Calculated properties

[DFT (PBEsol)] SrAu2Cu (R-3m) (remark: without LO-TO splitting): top optical phonon = 189 cm-1
[PET-OMat-S (machine-learned potential)] ZrTa2SiC4 (P3m1, No. 156) (remark: without LO-TO splitting): top optical phonon = 711 cm-1
[MACE-MPA-0 (machine-learned potential)] ordered In0.25Al0.75As0.5Sb0.5 (P3m1, No. 156) (remark: without LO-TO splitting): top optical phonon = 313 cm-1
[DFT (PBEsol)] LaPdAuGe2 (P4/nmm) (remark: without LO-TO splitting): top optical phonon = 236 cm-1
[DFT (PBEsol)] Ti2NbAl3 (P-3m1, No. 164) (remark: without LO-TO splitting): top optical phonon = 345 cm-1
[DFT (PBEsol)] Zr8NO2 (P-3m1, No. 164) (remark: without LO-TO splitting): top optical phonon = 551 cm-1
[DFT (PBEsol)] CaCuAs (P-6m2, No. 187) (remark: without LO-TO splitting): top optical phonon = 244 cm-1
[vdW-DF2] MgIrRhAl (F-43m, No. 216) (remark: without LO-TO splitting): top optical phonon = 314 cm-1
[PET-OMat-S+D3(BJ) (machine-learned potential)] ordered In0.8Ga0.2P0.8Sb0.2 (Imm2, No. 44) (remark: without LO-TO splitting): top optical phonon = 327 cm-1
[PET-OMAD-S (machine-learned potential)] Ir2Sn3 (C2/c, No. 15) (remark: without LO-TO splitting): top optical phonon = 233 cm-1
[DFT (PBEsol)] ordered PbSnS1.5Se0.5 (P4mm, No. 99) (remark: without LO-TO splitting): top optical phonon = 202 cm-1
[DFT (PBEsol)] Au3AgZn4 (R-3m, No. 166) (remark: without LO-TO splitting): top optical phonon = 164 cm-1
[MEAM (force field)] MoPt4 (I4/m, No. 87) (remark: without LO-TO splitting): top optical phonon = 189 cm-1
[DFT (PBEsol)] CdHg2S3 (Imm2, No. 44) (remark: without LO-TO splitting): top optical phonon = 285 cm-1
[PET-OMat-S (machine-learned potential)] InAl3N2As2 (P3m1) (remark: without LO-TO splitting): top optical phonon = 657 cm-1
[PET-MAD-S 1.6+D3(BJ) (machine-learned potential)] Sb6S4Te5 (C2/m) (remark: without LO-TO splitting): top optical phonon = 245 cm-1
[PET-MAD-S 1.6 (machine-learned potential)] Ca2Cu3Ge (P6_3/mmc, No. 194) (remark: without LO-TO splitting): top optical phonon = 227 cm-1
[DFT (PBEsol)] calcium metavanadate (C2/c, No. 15) (remark: without LO-TO splitting): top optical phonon = 972 cm-1; vs observed: CaV2O6 (C2/m): highest zone-centre phonon 958 cm⁻¹ (powder, Raman spectroscopy)
[PET-OMAD-S (machine-learned potential)] AgIn2AsSe2 (I-4m2) (remark: without LO-TO splitting): top optical phonon = 215 cm-1
[DFT (PBEsol)] RbBeCl3 (Cmc21) (remark: without LO-TO splitting): top optical phonon = 628 cm-1
[PET-OMAD-S (machine-learned potential)] Au7In6Sb2 (P-3m1, No. 164) (remark: without LO-TO splitting): top optical phonon = 147 cm-1
[DFT (PBEsol)] MnAg3Se4 (I-42m, No. 121) (remark: without LO-TO splitting): top optical phonon = 304 cm-1
[DFT (PBEsol)] BaTiBi3 (P6_3/mmc, No. 194) (remark: without LO-TO splitting): top optical phonon = 232 cm-1
[DFT (PBEsol)] Cu7GaSi2 (I4/mmm) (remark: without LO-TO splitting): top optical phonon = 358 cm-1